Calculated properties

ordered Sc<sub>0.25</sub>Ga<sub>0.5</sub>Al<sub>0.25</sub>N (space group P-42m), 8 GPa by PBEsol -> lattice constant a 4.520 Å, lattice constant c 4.447 Å, density 4.888 g/cm³, mean distance to the nearest neighbour 1.915 Å, shortest distance from Ga to its first shell of neighbours 1.940 Å, longest distance from Ga to its first shell of neighbours 1.940 Å
ordered AlIn<sub>0.5</sub>Ga<sub>0.5</sub>O<sub>3</sub> (space group P-3m1), +1.5% strain applied along the [0001] axis by LDA -> calculated band gap 2.81 eV
ordered WSe<sub>1.5</sub>Te<sub>0.5</sub> (space group Imm2), -1.5% biaxial strain parallel to (010), zero out-of-plane strain by PBE+D3(BJ) -> energy relative to the unstrained cell 6.698 meV/atom, mean in-plane stress, positive in tension -3.436 GPa
TaMoS<sub>4</sub> (space group P-6m2) by LDA -> lowest optical phonon at the zone centre (negative if imaginary) 32.12 cm⁻¹
ordered IrGe<sub>0.5</sub>Si<sub>0.5</sub> (space group Pmn2<sub>1</sub>) by PBE -> density of states within about 0.2 eV of the Fermi level 0.507 states/eV per atom
YIr2Si2 (space group I4/mmm), at 6 GPa by WC -> density of states within about 0.2 eV of the Fermi level 0.334 states/eV per atom
ScInN2 (space group P4/mmm) by GW (G0W0 from LDA) -> calculated band gap 1.38 eV
In<sub>2</sub>GaAsSb<sub>2</sub> (space group C2/m), ordered C2 structure with 50% unlike-atom pairs by vdW-DF-cx -> density of states within about 0.4 eV of the Fermi level 0.526 states/eV per atom, energy relative to the Imm2 order -4.716 meV/atom
ScGaAl<sub>4</sub>N<sub>6</sub> (space group Cm) by PBE0 -> calculated band gap 5.66 eV
rock salt TaC, biaxial ε<sub>∥</sub> = +1.5%, (110) plane by PBEsol -> volume 11.2 Å³ per atom [experiment: unstrained TaC (Fm-3m): volume = 11.04 Å³/atom (diffraction)]
AsBN<sub>2</sub> (space group R3m) by rev-vdW-DF2 (remark: doubtful) -> mean electron effective mass 0.82 electron masses
Sn2CGe (space group R3m) by PET-OMAD-S (machine-learned potential) (remark: without LO-TO splitting) -> highest zone-center phonon frequency 519 cm⁻¹